With DFT (r2SCAN), we obtain for neutral Al on the Sb site (Al_Sb) (next to 1 Al and 3 In) in AlInSb₂ (P3m1) (36-atom cell, from the pure elements) (remark: doubtful) a formation energy E_f of 1.88 eV.
Calculations on the (010) surface of ZnCd₃Se₄ (Cm) (10.5 Å film) with DFT (PBEsol) yield an avg. NN distance r_NN of 2.513 Å, a vertical distance between the film's topmost and bottommost nuclei of 9.032 Å and a minimum interatomic distance of 2.371 Å.
With DFT (r2SCAN), we obtain for Ag₃Co₃Sb₂ (P4mm) a DOS within ~0.4 eV of E_F of 0.525 states/eV per atom, a spin polarization near the Fermi level of -50.39 % and a highest spin magnetic moment among all atomic sites of 2.046 μ_B.
Calculations on TiZr₂HfN₄ (P2/m) with PET-OMAD-S (machine-learned potential) yield a formation energy from the elements of -1.94 eV atom⁻¹.
Calculations on the (10-10) surface of 1T-PdTe₂ (17.6 Å film) with DFT (PBE) yield a DOS within ~0.2 eV of E_F of 0.441 states/eV per atom.
With PBE+D3, we obtain for the (001) surface of BaCO₃ (Pnma) (13.3 Å film) an ionization energy of 4.08 eV.
Calculations on Sn₂Ge₃ (Cm) with PET-OMat-S (machine-learned potential) yield a formation energy from the elements of 0.04 eV atom⁻¹.
Calculations on S substituting for Br (S_Br) in a sheet of AuBr (1 in 18) with r2SCAN+D3(BJ)-ATM (remark: doubtful: it includes the strain energy of another functional's geometry) yield a ΔE_sub of 1.14 eV.
Calculations on GeSi₃ (C2/m) with DFT (PBE) yield a mean nearest-neighbour (NN) distance of germanium for a coordination number of 4 of 2.434 Å.
With PBE+D3(BJ), we obtain for a sheet of BiSb₃Se₂Te₄ (Pm) (1 layer) an avg. NN distance r_NN of 2.975 Å, a thickness t measured between outermost atomic centres of 7.149 Å, an a of 4.181 Å and a cell length b of 7.251 Å.
Calculations on Ga substituting for Al (Ga_Al) in AlTa₃C₂ MAX phase (1 in 8) with MACE-MPA-0 (machine-learned potential) yield a ΔE_sub of 0.24 eV.
With rev-vdW-DF2, we obtain for ZrSi2N4 (P21/m) (remark: doubtful) a CBM effective mass of 1.55 m_e.
With PBE+D3(BJ), we obtain for a sheet of Sn₂GeS₂Se₃Te (remark: doubtful: it includes the strain energy of another functional's geometry) a mixing energy relative to isostructural Sn₃S₂Se₃Te and Ge₃S₂Se₃Te sheets of 17.42 meV per atom.
With PW91, we obtain for the (11-20) surface of In2NAs (R3m) (7.7 Å film) a calculated energy gap of 0.36 eV.
Calculations on MgO (F-43m) with DFT (PBE) yield an a of 4.607 Å, a D_calc of 2.737 g/cc, an avg. NN distance r_NN of 1.995 Å and a mean nearest-neighbour (NN) distance of magnesium for a coordination number of 4 of 1.995 Å. As measured, MgO (Fm-3m) has a density of 3.58 g/cm³ (Irtran 5).
Calculations on a sheet of TiZrTe₄ with r2SCAN+SOC yield a DOS within ~0.4 eV of E_F of 0.336 states/eV per atom.
Calculations on a neutral Sb vacancy in GaSb (I-4m2) (under +3% of biaxial strain in the (001) plane, 32-atom cell, Ga-rich) with WC (remark: doubtful: it includes the strain energy of another functional's geometry) yield a formation energy E_f of 2.71 eV.
With DFT (LDA), we obtain for the (100) surface of Sn₃Cu₂Au (C2/m) (10.9 Å film) a γ_surf of 1.10 J m⁻².
Calculations on Cl substituting for S (Cl_S) (site 2 of 3) in Pt₂S₃Te (P3m1) (1 in 12) with MS2 (remark: doubtful: it includes the strain energy of another functional's geometry) yield a ΔE_sub of 0.01 eV.
Calculations on the (010) surface of baddeleyite (ZrO₂) (10.5 Å film) with DFT (LDA) yield an ionization energy of 3.98 eV.
Calculations on SiO₂ (I-4) with optB88-vdW (remark: doubtful: it includes the strain energy of another functional's geometry) yield a formation energy from the elements of -2.76 eV atom⁻¹. In experiments on SiO2 (α-quartz, P3121), the formation enthalpy is -911 kJ/mol (298 K).
With r2SCAN+D3(BJ), we obtain for a sheet of CdI2-type MgI₂ (1 layer) a cleaving energy of 0.19 J m⁻².
Calculations on Ta₂Se (P4/nmm) with r2SCAN+rVV10 yield a DOS within ~0.4 eV of E_F of 0.513 states/eV per atom.
Calculations on the (100) surface of GaNiPdAs (Pmn2₁) (5.2 Å film) with DFT (PBEsol) yield a WF of 4.60 eV.
With DFT (PBE), we obtain for a neutral O vacancy defect (Vac_O) (site 3 of 3) in HfSr₂O₄ (P4₂/ncm) (28-atom cell) a calculated largest energy gap near the Fermi level of 2.000 eV and a calculated HOMO-LUMO energy gap ΔE_HL of 0.719 eV.
Calculations on a neutral Al vacancy (site 1 of 5) in CuAl7 (P2/m) (32-atom cell) with DFT (r2SCAN) yield a DOS within ~0.4 eV of E_F of 0.360 states/eV per atom.
With DFT (r2SCAN), we obtain for 2H-SiC (under +1.5% of biaxial strain in the (0001) plane) a calculated largest energy gap near the Fermi level of 2.810 eV and a calculated HOMO-LUMO energy gap ΔE_HL of 2.810 eV. As measured, unstrained SiC (2H, P63mc) has a band gap of 3.2 eV.
With PET-OMat-S (machine-learned potential), we obtain for the (010) surface of Pt2Mo-type Ni₂V (Immm) (5.3 Å film) a γ_surf of 2.82 J m⁻².
With PET-OMAD-S (machine-learned potential), we obtain for gamma-CuTi (P4/nmm) a formation energy from the elements of -0.16 eV atom⁻¹. When CuTi (P4/nmm) is measured, the formation enthalpy is -22.25 kJ/mol (calorimetry).
With rVV10, we obtain for a sheet of In₂Bi₂As₃Br₃ (remark: doubtful) an ionization energy of 5.65 eV.
Calculations on S substituting for As (S_As) in Al₂PAs (R3m) (1 in 7) with DFT (PBE) yield a ΔE_sub of 0.07 eV.
With rev-vdW-DF2, we obtain for a neutral Te vacancy defect (Vac_Te) (site 2 of 3) in MoWSeTe₃ (P3m1) (24-atom cell) a mean radial displacement of the defect's first coordination shell (positive outward) of -0.088 Å and a max. displacement of host atoms of 0.113 Å.